Calculations on ordered MgS0.5Se0.5 (space group P4/mmm) (+1.5% uniaxial strain along [110]) with DFT-r2SCAN (remark: without LO-TO splitting) yield a highest-frequency Γ mode without LO–TO splitting of 266 cm⁻¹.
With DFT (LDA), we obtain for ordered Ta0.5Nb0.5VN2 (space group Pm) (-1.5% uniaxial strain along [100]) a density of states within about 0.4 eV of the Fermi energy of 0.180 states/eV per atom.
Calculations on NaBiTi2O6 (space group P4/mmm) with PBE+U yield a computed energy gap of 2.34 eV. In experiments on Bi0.5Na0.5TiO3 (rhombohedral perovskite, R3c), the band gap is 3.3 eV.
Calculations on a nanosheet of HfS2 with HSE06@PBE yield a computed energy gap of 2.26 eV.
Calculations on Co2AgAl2 (space group R-3m) with DFT (LDA) yield a magnetic moment per atom of 0.44 Bohr magnetons per atom.
Calculations on TiVO4 (space group I-4m2) (started as Pmn21) with vdW-DF-C09 yield a computed energy gap of 0.00 eV.
Calculations on Pb3ZrPtO7 (space group I4mm) with SevenNet-0 (machine-learned potential) (remark: without LO-TO splitting) yield a highest-frequency Γ mode without LO–TO splitting of 662 cm⁻¹.
With DFT-r2SCAN, we obtain for Ga4N2PAs (space group I-42m) (+1% biaxial strain in the (110) plane) an a of 5.061 Å, a c of 10.13 Å, a volumetric mass density of 5.285 g/cm³, an average distance from each atom to its closest neighbor of 2.131 Å, a shortest N–X distance (X in the first shell) of 2.058 Å and a maximum distance from N to its first-shell neighbors of 2.076 Å.
Calculations on CaPbZr2O6 (space group Pmm2) with DFT-PBE yield an E_form of -2.81 eV per atom.
With DFT-PBE, we obtain for SiGe (space group I-4m2) an E_form of 0.35 eV per atom.
With DFT-PBE, we obtain for tetragonal KNbO3 a one-third of the trace of the high-frequency dielectric tensor of 5.699. Experimentally, KNbO3 (Amm2) has an electronic permittivity of 4.69.
Calculations on LiCr3O8 (space group Pnnm) with PET-OMat-S (machine-learned potential) (remark: not the ground state) yield a lowest ω_opt(Γ) (< 0 if imaginary) of 101.2 cm⁻¹.